Calculated properties

Cu1 Ir2 Zn5 (space group I4/mmm) was studied in PBEsol, where its electrical resistivity at 300 K equals 15.3 μΩ·cm.
Mo3 Ta2 Ti1 (space group Cmm2) was studied in r2SCAN+SOC, where its calculated E$_{gap}$ equals 0.00 eV.
As measured, MnPd (P4/mmm) has a volume of 14.84 Å³/atom (diffraction). L10 MnPd was studied in HSE06, where its cell volume per atom equals 15.5 A^3/atom.
Within LDA, Al1 C1 N1 Si1 (space group P3m1) ((0001) in-plane biaxial strain of -1.2%) (remark: without LO-TO splitting) is found to have a highest optical phonon frequency at Γ of 832 1/cm.